DFT results

Compound; Space group; Case; Method; Remark; Result; measured
zirconium monosulfide (ZrS); P4/nmm, no. 129; -; DFT-r2SCAN; -; "density 5.68 g/cm³; energy above competing phases 197 meV/atom; cohesive energy 5.99 eV/atom; states at Fermi level 0.67 per eV per atom"; -
Bi2O3; P-421c; element: O, temperature: 1200, vacancies: 2; PET-MAD corrected by r2SCAN, by classical dynamics; from simulated cells that differ widely; "log10 of O's tracer diffusion coefficient (or its upper limit) at 1200 K with 2% of its sites empty, in dynamics under a potential corrected by DFT -5.22 cm²/s; log ionic conductivity of O (or its upper limit) at 1200 K with 2% of its sites empty 0.24 log₁₀ of S/cm; activation energy of O's diffusion with 2% of its sites empty, in dynamics under a potential corrected by DFT 1.09 eV"; -
PbBiAl2O5F; P42/m; -; DFT-r2SCAN; -; magnetic moment 0.00 μB per atom; -
LuPt7; Fm-3m, no. 225; -; DFT-r2SCAN; -; formation energy -0.54 eV per atom; -
lead(IV) oxide (PbO2); P2/m, no. 10; -; DFT-r2SCAN; -; "density 8.89 g/cm³; energy above competing phases 91 meV/atom; cohesive energy 3.71 eV/atom; states at Fermi level 0.08 per eV per atom"; "PbO2 (P42/mnm): cohesive energy = 232 kcal/mol, or 3.35 eV per atom; PbO2 (plattnerite, P42/mnm): density = 9.63 g/cm³ (calculated from X-ray cell)"
GaB3As4; I-42m, no. 121; -; r2SCAN+rVV10; -; "density 5.35 g/cm³; energy above competing phases 135 meV/atom; cohesive energy 4.34 eV/atom"; -
Cs3CuWS5; Pnma, no. 62; -; r2SCAN+rVV10; -; magnetic moment 0.00 μB per atom; -
AgVO4; C2/c; -; DFT-r2SCAN; -; "density 4.00 g/cm³; energy above competing phases 154 meV/atom; cohesive energy 4.55 eV/atom"; -
CaMgMo6Se8; P-1, no. 2; neutral vacancy on the Se sublattice; DFT-r2SCAN; -; change of the net moment by a vacancy 0.00 μB; -
NdCoOsSi2; I-4m2, no. 119; (001) face, spin polarization neglected; DFT-r2SCAN; -; work function 2.11 eV; -
Li4GeSe4; Pnma, no. 62; -; r2SCAN+rVV10; -; volume 21.4 Å³ per atom; -
Ti4Co7Si6; Im-3m, no. 229; -; DFT-r2SCAN; -; bulk modulus 207 GPa; -
Cu2Ga2W3MoO16; P1, no. 1; -; DFT-HSE06; -; formation energy -1.80 eV per atom; -
cobalt aluminum oxide (CoAl2O4); Pnma, no. 62; -; r2SCAN+U+rVV10; -; magnetic moment 0.00 μB per atom; -
gallium sesquisulfide (Ga2S3); P4_2nm, no. 102; -; HSEsol; -; volume 25.1 Å³ per atom; Ga2S3 (Cc): volume = 21.34 Å³/atom (294 K, diffraction)
La2GaAlO6; R-3; -; HSEsol; -; volume 11.0 Å³ per atom; -